Q: What does r²SCAN give for TlMn3S6 in P-3m1?
A: The average volume per atom is 19.8 Å3/atom.

Q: What does HSE give for CuZn2GaS4 in I-4?
A: The average volume per atom is 19.4 Å3/atom.
In the lab, CuZn2GaS4 (I-42m) shows a volume of 19.03 Å³/atom (299 K, diffraction).

Task: estimate the r2SCAN+U result for SrRuO$_{4}$ (strontium ruthenium oxide) in I4$_{1}$/a.
Answer: average volume per atom 14.6 Å3/atom

Task: estimate the r2SCAN+rVV10 result for Li2TiCl6 in P-31m.
Answer: average volume per atom 21.0 Å3/atom

Task: estimate the r²SCAN result for ScRh$_{6}$SiP$_{3}$ in P$\bar{6}$.
Answer: average volume per atom 14.0 Å3/atom

Q: What does HSE give for calcium metagermanate perovskite in Pnma?
A: The average volume per atom is 10.3 Å3/atom.
Experiment gives it a volume of 10.32 Å³/atom (diffraction).

Task: estimate the r²SCAN result for C15 LaOs$_{2}$.
Answer: average volume per atom 19.2 Å3/atom
Experimentally, LaOs2 (Fd-3m) has a volume of 19.29 Å³/atom (diffraction).

Q: What does r²SCAN give for Hf$_{4}$SiN$_{2}$ in Cmcm?
A: The average volume per atom is 14.7 Å3/atom.

Task: estimate the r²SCAN result for InCrTeO$_{6}$ in P$\bar{3}$1c.
Answer: average volume per atom 11.4 Å3/atom

Task: estimate the r2SCAN+rVV10 result for Lu3InS6 in Cmc21.
Answer: average volume per atom 22.2 Å3/atom

Task: estimate the r2SCAN+U result for CeNiTeO6 in P4_2nm.
Answer: average volume per atom 12.6 Å3/atom

Q: What does r²SCAN give for Sr$_{3}$Ta$_{4}$O$_{12}$ (strontium tantalum oxide) in Im$\bar{3}$?
A: The average volume per atom is 13.4 Å3/atom.

Task: estimate the r2SCAN+U result for K$_{2}$NaMnO$_{4}$ (potassium sodium manganese oxide) in Fddd.
Answer: average volume per atom 15.6 Å3/atom

Q: What does r²SCAN give for intermetallic Nb$_{3}$Mo$_{3}$Al$_{2}$ in Pmm2?
A: The average volume per atom is 16.2 Å3/atom.

Q: What does r²SCAN give for intermetallic Nb$_{4}$W$_{2}$Mo$_{3}$ in P$\bar{3}$m1?
A: The average volume per atom is 16.6 Å3/atom.

Q: What does r²SCAN give for A15 Mo$_{3}$Ga?
A: The average volume per atom is 15.1 Å3/atom.
As measured, it has a volume of 15.11 Å³/atom (300 K, diffraction).